| Crystal | Symmetry | Case | Functional | Remark | Volume [Å³ per atom] | experimental value |
|---|---|---|---|---|---|---|
| AgI₃ | R3̄m | - | HSE06 | - | 40.7 | - |
| KLiZnO₂ | C2/m | - | r²SCAN | - | 12.8 | - |
| NaBe₄P₃ | R3̄m | - | PBEsol | - | 14.2 | - |
| MgZn4SSe4 | R3m | -0.75% biaxial strain in the (10-10) plane | r²SCAN | - | 22.5 | - |
| YTi₂Ir₂ | I4/mmm | - | HSE12 | - | 19.0 | - |
| Cs₃In₃As₂ | R3̄m | - | MACE-MPA-0 (machine-learned potential) | - | 38.2 | - |
| Fe₆CoGe | P4/mmm | - | PBEsol | - | 11.3 | - |
| V₂Cr₃ | I4/mmm | -3% equibiaxial strain in (001) | PBEsol | - | 11.3 | - |
| Co4CuAl3 | Pmmm | at 1.5 GPa | MACE-MPA-0 (machine-learned potential) | - | 11.5 | - |
| Pd₃In₂Sn₃ | R3̄m | under 5 GPa | PET-OMAD-S (machine-learned potential) | - | 19.0 | - |
| Pd₂CoNiSb₈ | P1̄ | +0.75% equibiaxial strain in (001) | HSE06 | - | 21.5 | - |
| alpha-elemental chromium | - | - | LDA | - | 10.9 | volume = 11.99 Å³/atom (diffraction) |
| Ta₄CuAgGa₂ | Pm | - | r²SCAN | - | 16.6 | - |
| Cr₂Ni₂AgAu₃ | Fmmm | - | PBEsol | - | 14.5 | - |
| CdCuAs | I4₁md | - | PBEsol | - | 18.4 | - |
| SnIn₂Se₄ | R3̄m | - | rev-vdW-DF2 | doubtful: two programs disagree under rev-vdW-DF2 | 26.2 | - |
| SrCaO4 | C2/m | - | r²SCAN | - | 13.8 | - |
| Mn2Pd3Ni | C2/m | - | PBEsol | - | 13.7 | - |
| MgCd2ZnS4 | P-42m | - | PBEsol | - | 22.7 | - |
| Ga₂Al₂NP₃ | P3m1 | - | r²SCAN | - | 17.7 | - |
| ordered Mg₀.₂₅Cd₀.₅Hg₀.₂₅Te | P3m1 | ordered, space group P3m1, 10% unlike pairs | BEEF-vdW | - | 36.9 | - |
| Nb₂MoReSe₈ | P3m1 | -2% equibiaxial strain in (0001) | rVV10 | - | 21.5 | - |
| Hf2ZrNbS8 | P3m1 | - | r2SCAN+D3(BJ) | - | 21.6 | - |
| C4H12Br6O4Ta2 | P-1 | -1.5% biaxial strain in the (001) plane | HSE06+D3 | - | 15.0 | unstrained C4H12Br6O4Ta2 (P-1): volume = 14.38 Å³/atom (100 K, diffraction) |